DFT results

rhombohedral FeNi [R-3m] by DFT-PBEsol → density of states within about 0.2 eV of the Fermi level 0.846 states/eV per atom, mean Fermi velocity 3.618 10⁵ m/s, spin polarisation near the Fermi level -50.66 %, largest spin moment on one atom 2.460 μB; vs experiment: FeNi (alloy, Fm-3m): ordered moment 2.6 μB (for Fe, neutron diffuse scattering)